crystal & symmetry & case & expt. & method & remark & result \\
\hline
MgMoN$_2$ & P6$_3$/mmc, No. 194 & - & - & GW (G0W0 from r2SCAN) & - & calculated maximum gap around the Fermi energy 1.332 eV; calculated electronic gap between occupied and empty levels 1.332 eV \\
SrLaFeSnO6 & Pc & neutral O vacancy (site 4 of 6), 40-atom cell & - & HSE06 & not the ground state & calculated maximum gap around the Fermi energy 1.942 eV; calculated electronic gap between occupied and empty levels 1.942 eV; net spin magnetic moment per cell 20 μ_B; max. atomic spin moment m$_s$ 4.140 μ_B \\
NiAs-type MgTe & P63/mmc & Ti substituting for Mg, 1 in 36 & undoped MgTe (F-43m): band gap = 3.6 eV & HSE06 & doubtful & calculated maximum gap around the Fermi energy 1.117 eV; calculated electronic gap between occupied and empty levels 1.117 eV \\
Ga$_4$Al$_3$P$_4$As$_3$ & Cm, No. 8 & - & - & r2SCAN & - & calculated maximum gap around the Fermi energy 1.773 eV; calculated electronic gap between occupied and empty levels 1.773 eV \\
K$_2$MgC$_2$O$_6$ & R$\bar{3}$m, No. 166 & - & - & HSE06 & - & calculated maximum gap around the Fermi energy 6.143 eV; calculated electronic gap between occupied and empty levels 6.143 eV \\
GeS & P2$_1$/m, No. 11 & Pb substituting for Ge, 4.17% Pb & undoped GeS (orthorhombic layered, Pnma): band gap = 1.69 eV (80 K, optical absorption) & rVV10 & - & calculated maximum gap around the Fermi energy 0.716 eV; calculated electronic gap between occupied and empty levels 0.716 eV \\
Cd$_3$Ga$_2$GeO$_8$ & Cm, No. 8 & neutral vacant O site (site 5 of 8), 28-atom cell & - & LDA & - & calculated maximum gap around the Fermi energy 0.986 eV; calculated electronic gap between occupied and empty levels 0.986 eV \\
GdAlO$_3$ perovskite & Pnma, No. 62 & Zn substituting for Al, 1 in 8 & undoped GdAlO3 (Pnma): optical gap = 7.08 eV (host exciton energy) & HSE06 & - & calculated maximum gap around the Fermi energy 5.814 eV; calculated electronic gap between occupied and empty levels 0.796 eV; net spin magnetic moment per cell 57 μ_B; max. atomic spin moment m$_s$ 6.940 μ_B \\
CdZn7Te8 & P3m1 & Ga substituting for Zn (site 5 of 7), 1 in 21 & - & HSE06 & doubtful: the run may have ended in a false, metastable or unconverged electronic or spin state & calculated maximum gap around the Fermi energy 1.052 eV; calculated electronic gap between occupied and empty levels 0.000 eV; net spin magnetic moment per cell 0.500 μ_B; max. atomic spin moment m$_s$ 0.127 μ_B \\
Ga$_8$As$_7$Sb & Pm, No. 6 & - & - & HSE06 & - & calculated maximum gap around the Fermi energy 0.911 eV; calculated electronic gap between occupied and empty levels 0.911 eV \\
In3Ga2Al2As7 & I-4m2 & neutral Al-on-Ga antisite, 28-atom cell & - & PBEsol & - & calculated maximum gap around the Fermi energy 0.389 eV; calculated electronic gap between occupied and empty levels 0.389 eV \\
wurtzite-stannite Cu$_2$ZnSiS$_4$ & - & Ta substituting for Cu, 12.5% Ta & undoped Cu2ZnSiS4 (orthorhombic, wurtzite-derived, Pmn21): band gap = 3.25 eV & HSE12 & doubtful: the cell isn't fully relaxed & calculated maximum gap around the Fermi energy 1.501 eV; calculated electronic gap between occupied and empty levels 0.513 eV; net spin magnetic moment per cell 2 μ_B; max. atomic spin moment m$_s$ 0.853 μ_B \\
Ba$_4$Bi$_2$O & P2$_1$/m, No. 11 & neutral H interstitial, 28-atom cell & - & HISS & doubtful: the k-mesh, or the interpolation on it, may be too coarse & calculated maximum gap around the Fermi energy 1.089 eV; net spin magnetic moment per cell 1 μ_B; max. atomic spin moment m$_s$ 0.149 μ_B \\
MgP$_2$ & P4$_3$2$_1$2, No. 96 & - & - & TM & - & calculated maximum gap around the Fermi energy 1.483 eV; calculated electronic gap between occupied and empty levels 1.483 eV \\
GaAl7Sb8 & Cm & neutral O interstitial, 32-atom cell & - & PBEsol & - & calculated maximum gap around the Fermi energy 0.711 eV; calculated electronic gap between occupied and empty levels 0.000 eV \\
Ba$_2$CdSe$_2$F$_2$ & P$\bar{4}$m2, No. 115 & O substituting for F (site 1 of 2), 1 in 8 & - & LDA & - & calculated maximum gap around the Fermi energy 1.829 eV; calculated electronic gap between occupied and empty levels 0.000 eV \\
Ba$_2$GeP$_2$ & P2$_1$/c, No. 14 & Cu substituting for Ge, 1 in 8 & - & HSE06 & - & calculated maximum gap around the Fermi energy 0.862 eV; calculated electronic gap between occupied and empty levels 0.000 eV \\
wolframite-type ScTaO$_4$ & - & Y substituting for Sc, 1 in 4 & - & HSE06 & - & calculated maximum gap around the Fermi energy 5.820 eV; calculated electronic gap between occupied and empty levels 5.820 eV \\
Sc$_5$In$_2$AlN$_8$ & C222, No. 21 & neutral antisite Al on the In sublattice, 48-atom cell & - & evGW@r2SCAN & - & calculated maximum gap around the Fermi energy 2.211 eV; calculated electronic gap between occupied and empty levels 2.211 eV \\
CaNiPt$_3$O$_8$ & R$\bar{3}$m, No. 166 & neutral antisite Ca on the Pt sublattice, 26-atom cell & - & HSE06 & - & calculated maximum gap around the Fermi energy 0.961 eV; calculated electronic gap between occupied and empty levels 0.415 eV; net spin magnetic moment per cell 4 μ_B; max. atomic spin moment m$_s$ 1.764 μ_B \\
Ba6Ni5O15 & R32 & Co substituting for Ni (site 3 of 3), 1 in 5 & - & PBEsol & doubtful: the cell isn't fully relaxed & calculated maximum gap around the Fermi energy 0.587 eV; calculated electronic gap between occupied and empty levels 0.000 eV \\
CsGaSe$_2$ & C2/c, No. 15 & - & - & HSE06 & - & calculated maximum gap around the Fermi energy 3.465 eV; calculated electronic gap between occupied and empty levels 3.465 eV \\
HfS$_3$ & P2$_1$/m, No. 11 & - & optical gap = 1.95 eV (ZrSe3 type, diffuse reflectance spectroscopy) & PBE0 & - & calculated maximum gap around the Fermi energy 2.559 eV; calculated electronic gap between occupied and empty levels 2.559 eV \\
TiVCl$_6$ & C2/m, No. 12 & Co substituting for vanadium, 1 in 4 & - & HSE03 & - & calculated maximum gap around the Fermi energy 1.175 eV; calculated electronic gap between occupied and empty levels 1.175 eV; net spin magnetic moment per cell 0.000 μ_B; max. atomic spin moment m$_s$ 2.671 μ_B \\
MgZn5SSe5 & Pm & neutral Mg-on-Zn antisite (site 4 of 5), 24-atom cell & - & HSE06 & - & calculated maximum gap around the Fermi energy 2.655 eV; calculated electronic gap between occupied and empty levels 2.655 eV \\
GeC & P6$_3$/mmc, No. 194 & - & - & GW (G0W0 from PBE) & - & calculated maximum gap around the Fermi energy 0.284 eV; calculated electronic gap between occupied and empty levels 0.284 eV \\
thortveitite-type Y$_2$Si$_2$O$_7$ & - & Bi substituting for Y, 1 in 6 & - & HSE06 & - & calculated maximum gap around the Fermi energy 5.406 eV; calculated electronic gap between occupied and empty levels 5.406 eV \\
CuZnF5 & C2/c & - & - & HSE12 & not the ground state & calculated maximum gap around the Fermi energy 3.489 eV; calculated electronic gap between occupied and empty levels 2.988 eV; max. atomic spin moment m$_s$ 1.374 μ_B \\
HfGe$_3$O$_8$ & P2/m, No. 10 & neutral vacant O site (site 1 of 4), 48-atom cell & - & PBEsol & - & calculated maximum gap around the Fermi energy 1.260 eV; calculated electronic gap between occupied and empty levels 1.260 eV \\
In$_4$Ga$_3$AlSb$_8$ & Pm, No. 6 & Hg substituting for Ga (site 1 of 3), 1 in 6 & - & HSE06 & - & calculated maximum gap around the Fermi energy 0.239 eV; calculated electronic gap between occupied and empty levels 0.000 eV \\
Cu$_3$Ga$_3$Se$_2$Te$_4$ & C2, No. 5 & Ni substituting for Cu (site 3 of 3), 16.7% Ni & - & revPBE0 & - & calculated maximum gap around the Fermi energy 1.799 eV; calculated electronic gap between occupied and empty levels 1.799 eV; net spin magnetic moment per cell 1 μ_B; max. atomic spin moment m$_s$ 0.956 μ_B \\
ScIn$_3$Al$_4$N$_8$ & P3m1, No. 156 & - & - & WC & - & calculated maximum gap around the Fermi energy 0.780 eV; calculated electronic gap between occupied and empty levels 0.780 eV \\